{"formula": "CdO", "sg": "Fm3̄m, No. 225", "xc": "HSE06", "average volume per atom [Å3/atom]": 13, "experiment": "volume = 12.95 Å³/atom (diffraction)"}
{"formula": "Zr3Ti2Pt3", "sg": "P63/mcm", "case": "neutral Zr-on-Pt antisite, 32-atom cell, from the pure elements", "xc": "HSE06", "remark": "doubtful: it includes the strain energy of another functional's geometry", "formation enthalpy [eV]": 3.9}
{"formula": "ZnSb₂", "sg": "P4₃2₁2, No. 96", "case": "Al at the Zn position, 1 in 8", "xc": "HSE06", "calculated electronic gap between occupied and empty levels [eV]": 0.000}
{"formula": "Al₃Ga₅C₆", "sg": "Pm, No. 6", "xc": "PET-OMat-S (machine-learned potential)", "polycrystalline shear wave velocity [km s⁻¹]": 4.459, "elastic Debye temperature θD [K]": 637.2}
{"formula": "(110) VRhSb surface", "sg": "F4̄3m, No. 216", "case": "10.6 Å film", "xc": "WC", "near-Fermi-level density of states (DOS, window half-width ≈ 0.2 eV) [states/eV per atom]": 0.682, "spin polarisation of the electronic states near the Fermi level [%]": 80.50, "maximum local spin moment [μ_B]": 1.668}
{"formula": "(112̄0) Ag₃Cu₂ surface", "sg": "R3̄m, No. 166", "case": "11.1 Å film", "xc": "HSE06", "near-Fermi-level density of states (DOS, window half-width ≈ 0.2 eV) [states/eV per atom]": 0.265}
{"formula": "Ca₂TiNi₃As₄", "sg": "C222, No. 21", "case": "P at the As position (site 2 of 3), 1 in 12", "xc": "PBEsol+DMFT", "max. long-lived d moment (PM state) [μ_B]": 0.256, "largest instantaneous d-electron local moment [μ_B]": 1.651}
{"formula": "CrRu3", "sg": "P63/mmc", "xc": "MS0", "average volume per atom [Å3/atom]": 13}
{"formula": "(112̄0) Au₂InSn surface", "sg": "R3m, No. 160", "case": "5.9 Å film", "xc": "LDA", "remark": "doubtful", "near-Fermi-level density of states (DOS, window half-width ≈ 0.2 eV) [states/eV per atom]": 0.394}
{"formula": "HfTi₃O₈", "sg": "Immm, No. 71", "case": "neutral Hf-on-Ti antisite defect (site 1 of 2), 36-atom cell", "xc": "GW (G0W0 from HSE06)", "calculated largest energy gap near the Fermi level [eV]": 4.010, "calculated electronic gap between occupied and empty levels [eV]": 4.010}
{"formula": "Sc4FeAl3", "sg": "P4/mmm", "case": "(110) surface, 9.1 Å film", "xc": "r2SCAN", "remark": "doubtful", "work function φ [eV]": 3.8}
{"formula": "Y₇Pd₂S₂", "sg": "Imm2, No. 44", "xc": "PET-OMat-S (machine-learned potential)", "lowest ω_opt(Γ) (< 0 if imaginary) [cm-1]": 61.51}